- anatase TiO2 in I41/amd, Se substituting for Ti, 1 in 10: DD-PBE0 theoretical widest gap near the Fermi level 3.091 eV, theoretical gap between filled and empty levels 3.091 eV [experiment: undoped TiO2 (anatase, I41/amd): band gap 3.15 eV]
- Sn2BiTaO6 in R3, Hf substituting for Ta, 1 in 4: LDA theoretical widest gap near the Fermi level 2.050 eV, theoretical gap between filled and empty levels 0.000 eV
- Ga4GeSb2Te in I-42m, P substituting for Sb, 1 in 10: r2SCANh theoretical widest gap near the Fermi level 1.113 eV, theoretical gap between filled and empty levels 1.113 eV
- ilmenite TiMgO3, Fe_Ti center, 1-in-8 replacement: HSE06 (remark: doubtful) theoretical widest gap near the Fermi level 2.856 eV [experiment: undoped TiMgO3 (R-3): band gap 3.7 eV (298 K)]
- SrMnF5 in C2/c: HSE06 (remark: not the ground state; doubtful) theoretical widest gap near the Fermi level 3.318 eV
- ilmenite-type SnCaO3, Ba_Ca center, 1-in-6 replacement: HSE06 theoretical widest gap near the Fermi level 4.558 eV, theoretical gap between filled and empty levels 4.558 eV [experiment: undoped SnCaO3 (R-3): band gap 4.4 eV (powder, optical absorption)]
- Zr3S2Se3Te, neutral V_Zr center (next to 4 S and 2 Se) in a sheet, 27-atom host supercell: HSE12 theoretical widest gap near the Fermi level 1.755 eV, theoretical gap between filled and empty levels 1.755 eV
- zinc-blende CdS in F-43m, vanadium at the cadmium position, 1-in-16 replacement: OFR2 (remark: doubtful: the moment doesn't fit the electron count, so bands are partly filled on this k-mesh) theoretical widest gap near the Fermi level 0.857 eV, theoretical gap between filled and empty levels 0.000 eV [experiment: undoped CdS (sphalerite, F-43m): band gap 2.42 eV (298 K)]
- γ-Li3PS4, Sb_S center (site 1 of 3), 1-in-16 replacement: DD-r2SCANH theoretical widest gap near the Fermi level 2.601 eV, theoretical gap between filled and empty levels 2.601 eV, net spin moment of the cell 1 μB, largest spin moment on one atom 0.556 μB
- TaLa2KO6 in R3, Sr_K center, 1-in-4 replacement: DD-r2SCANH theoretical widest gap near the Fermi level 3.974 eV, theoretical gap between filled and empty levels 1.993 eV, net spin moment of the cell 1 μB, largest spin moment on one atom 0.483 μB
- KCNSe in P21/c: PBEsol theoretical widest gap near the Fermi level 3.649 eV, theoretical gap between filled and empty levels 3.649 eV
- 1T-PtS2 in P-3m1, Ru substituting for Pt, 1 in 9: HSE06+D3(BJ) (remark: doubtful) theoretical widest gap near the Fermi level 0.757 eV, net spin moment of the cell 0.500 μB, largest spin moment on one atom 0.162 μB [experiment: undoped PtS2 (P-3m1): band gap 0.95 eV (layer-type structure)]
- InScLa2O6 in P21/c: PBEsol theoretical widest gap near the Fermi level 3.689 eV, theoretical gap between filled and empty levels 3.689 eV
- CdMg2Te3 in Cc, Bi_Te center (site 1 of 3), 1-in-18 replacement: mBEEF theoretical widest gap near the Fermi level 1.548 eV, theoretical gap between filled and empty levels 0.188 eV
- CdBa2PoO6 in Fm-3m, F_O center, 1-in-24 replacement: r2SCAN+rVV10 theoretical widest gap near the Fermi level 1.616 eV, theoretical gap between filled and empty levels 0.000 eV
- InScSe2 in R-3m, neutral V_Se center, 28-atom host supercell: HSE06 theoretical widest gap near the Fermi level 0.756 eV, theoretical gap between filled and empty levels 0.756 eV
- delafossite AgInO2 in R-3m: GW (G₀W₀@r2SCAN) theoretical widest gap near the Fermi level 1.703 eV, theoretical gap between filled and empty levels 1.703 eV [experiment: band gap 1.92 eV (α, delafossite)]
- Zr4Pb3CaO12 in P1, neutral V_Zr center (site 3 of 4), 40-atom host supercell: PBE0-1/3 theoretical widest gap near the Fermi level 3.917 eV, theoretical gap between filled and empty levels 3.917 eV
- AcKSeTe in R3m, Bi_Se center, 1-in-7 replacement: DD-r2SCANH (remark: doubtful) theoretical widest gap near the Fermi level 1.369 eV
- ordered ZnS0.5Se0.5 in Pm, neutral V_S center (site 4 of 4), 32-atom host supercell: HSE06 theoretical widest gap near the Fermi level 2.246 eV, theoretical gap between filled and empty levels 2.246 eV
- Cs2Sr2AsBi in P4mm, neutral As interstitial, 24-atom cell: HISS theoretical widest gap near the Fermi level 0.760 eV, theoretical gap between filled and empty levels 0.760 eV, net spin moment of the cell 1 μB, largest spin moment on one atom 0.234 μB
- NiMnAc2O6 in C2/m, Zn_Mn center, 1-in-4 replacement: DD-RSH-CAM theoretical widest gap near the Fermi level 0.967 eV, theoretical gap between filled and empty levels 0.257 eV, net spin moment of the cell 15 μB, largest spin moment on one atom 3.126 μB
- GeSi13 in R3: HSE06 theoretical widest gap near the Fermi level 1.126 eV, theoretical gap between filled and empty levels 1.126 eV
- spinel Ni2GeO4: HSE06 theoretical widest gap near the Fermi level 3.720 eV, theoretical gap between filled and empty levels 3.720 eV, largest spin moment on one atom 1.738 μB [experiment: ordered moment 2.2 μB (cubic, for Ni, 4.2 K)]